With r²SCAN+rVV10, we obtain for potassium hexabromostannate (space group #14) a calculated Eg of 2.20 eV.
Calculations on CZTSe (space group #39) with DFT-PBE yield a formation energy of -0.34 eV per atom. Measurements on Cu2ZnSnSe4 (I-4) find a formation enthalpy of -392 kJ/mol (calorimetry of direct synthesis from the elements).
With DFT-PBEsol, we obtain for HfZr4TiN6 (space group Cm) (-1.2% biaxial strain in the (100) plane) an average DOS within approximately ±0.4 eV of the Fermi level of 0.295 states/eV per atom.
With PET-OMAD-S+D3(BJ) (machine-learned potential), we obtain for Sb2Te3 (space group R-3m) a Voigt–Reuss–Hill shear modulus of 21.03 GPa, a Hill-averaged Young's modulus of 55.03 GPa, a C11 of 76.06 GPa, a C12 of 26.29 GPa, a C13 of 41.03 GPa and a C33 of 62.11 GPa. In experiments on Sb2Te3 (R-3m), the shear modulus is 18 GPa (polycrystal, 300 K, resonant ultrasound) and the Young's modulus is 45 GPa (polycrystal, 300 K, resonant ultrasound).